Computed values

crystal & symmetry & case & method & theoretical Eg [eV] & experimental value \\
\hline
WMoO6 & P21 & +2.4% biaxial strain in the (001) plane, other dimensions held & PBE0@PBE & 3.40 & - \\
cubic Li2LaGa & Fm-3m, cubic & - & RPBE+D3 & 0.00 & - \\
monoclinic AlGa3N4 & Pc, monoclinic & - & GLLB-SC & 3.67 & Al0.25Ga0.75N (alloy, amorphous): optical gap = 4.1 eV (film, from transmission cutoff near 300 nm, UV-visible transmission) \\
LaScO3 & P3m1 & - & HSE03 & 4.93 & LaScO3 (Pnma): band gap = 6.0 eV (onset of optical conductivity) \\